DFT (PBE) gives RbO₄Cl (F4̄3m) (at the lattice parameters of CsO₄Cl) a lowest optical phonon frequency at Γ (imaginary shown as negative) of -58.60 1/cm. SCAN gives Ru3SiGe4 (P3m1) an electronic DOS in a window of about ±0.2 eV centered on the Fermi energy of 0.687 states/eV per atom. DFT (PBE) predicts that cubic LaAlO₃ ((001)-plane biaxial strain: +1%) has a ρ_calc of 6.330 g/cm3, a mean distance to the closest neighbouring atom of 2.067 Å, a minimum first-shell coordination distance d_min of O of 1.892 Å, a maximum first-shell O–neighbour separation r_max of 1.925 Å and a lattice strain perpendicular to the (001) planes of -0.730 %. Experimentally, unstrained LaAlO3 (rhombohedral perovskite, R-3c) has a density of 6.51 g/cm³. PBEsol+U gives TiSiO₄ (Cmmm) an electron effective mass of 0.86 m_0. DFT (PBEsol) predicts that SrC₂N₂Se₂ (C2/c) (remark: doubtful) has a hole conductivity effective mass (directional harmonic mean) of 1.651 m_0. DFT (PBE) gives w-BN (P6₃mc) ((0001)-plane biaxial strain: -1.5%) an atomic volume of 5.8 Å³ per atom. In the lab, unstrained BN (F-43m) shows a volume of 5.91 Å³/atom (diffraction). DFT (PBE) gives Au₂PbPAs (Amm2) (at the lattice parameters of Au₂PbPSb) an electronic DOS in a window of about ±0.2 eV centered on the Fermi energy of 0.453 states/eV per atom. rSCAN predicts that auricupride (AuCu₃) has a calculated band-gap energy of 0.00 eV. Experimentally, AuCu3 (Pm-3m) has a band gap of 0 eV (a metal, no gap). DFT-LDA gives GeSiS2Se2 (C2) (C2 order with 50% unlike pairs) an electron effective mass of 0.49 m_0. DFT (PBEsol) predicts that Na₂HgGeO₄ (Pmm2) (at 1.5 gigapascals) has a maximum first-shell Na–neighbour separation r_max of 2.378 Å and a ΔV/V0 of -1.381 %. DFT (PBEsol) predicts that δ-WN (P-6m2) (-0.5% biaxial strain in the (11-20) plane) has an electronic DOS in a window of about ±0.2 eV centered on the Fermi energy of 0.488 states/eV per atom, an avg. Fermi velocity vF of 7.302 10⁵ m/s, an elastic strain energy of 1.350 meV atom⁻¹ and an average in-plane stress (σxx + σyy)/2 (tensile > 0) of -4.117 GPa. DFT (PBE) gives ordered CuIn₀.₅Al₀.₅Se₂ (P3̄m1) an atomic volume of 25.0 Å³ per atom. DFT (PBE) gives GaAlNP (Cm) ((010)-plane biaxial strain: -3%) a hole conductivity effective mass (directional harmonic mean) of 0.279 m_0, an elastic strain energy of 19.10 meV atom⁻¹ and an average in-plane stress (σxx + σyy)/2 (tensile > 0) of -6.570 GPa. HSE06+D3(BJ) gives t-Te ((101̄0)-plane biaxial strain: -0.75%) a calculated smallest direct gap of 0.688 eV. As measured, unstrained Te (P3121) has a band gap of 0.34 eV (300 K). DFT (PBEsol) predicts that Na₂Mn₃VO₈ (R3̄m) (at 8 gigapascals) has an electronic DOS in a window of about ±0.4 eV centered on the Fermi energy of 0.501 states/eV per atom, a spin polarization ratio near the Fermi energy of -0.77 % and a maximum local spin moment of 2.561 μB. rSCAN predicts that ScNbO₄ (P4̄m2) (at the lattice parameters of YNbO₄) (remark: doubtful) has a hole conductivity effective mass (directional harmonic mean) of 1.692 m_0. MS2 predicts that ordered PbS₀.₂₅Se₀.₇₅ (Pmm2) (starting from the Pm structure) (remark: doubtful: it includes the strain energy of another functional's geometry) has a relative energy vs. the Pmm2 polymorph of 0.01 meV atom⁻¹. DFT (PBEsol) predicts that ZrSnSi₂O₈ (Pm) (remark: doubtful) has a hole conductivity effective mass (directional harmonic mean) of 3.446 m_0. DFT (PBEsol) predicts that Al₂GaN₃ (P3m1) has a unit cell dimension a of 3.136 Å, a c lattice constant of 15.18 Å, a ρ_calc of 4.258 g/cm3 and a mean distance to the closest neighbouring atom of 1.904 Å. LAK predicts that ordered W₀.₅Mo₀.₅O₃ (Cmmm) (remark: doubtful: it includes the strain energy of another functional's geometry) has a heat of formation of -2.19 eV/atom. DFT (PBE) gives MnPtGa (F4̄3m) (at the lattice parameters of MnPtSb) a magnetization M of 1.34 μB per atom. When unstrained MnPtGa (C1_b half-Heusler, F-43m) is measured, the saturation moment per atom is 1.06 μB. DFT (PBEsol) predicts that α-Cr₂O₃ has an atomic volume of 9.3 Å³ per atom. Experiment gives Cr2O3 (R-3c) a volume of 9.64 Å³/atom (diffraction). DFT (PBEsol) predicts that ordered Si₀.₂₅Ge₀.₇₅C (P4̄3m) ((111)-plane biaxial strain: +3%) has a calculated smallest direct gap of 1.446 eV. HSE06@PBE predicts that ordered HfSnS₃.₅Se₀.₅ (Cm) ((001)-plane biaxial strain: -1%) has a calculated band-gap energy of 0.83 eV.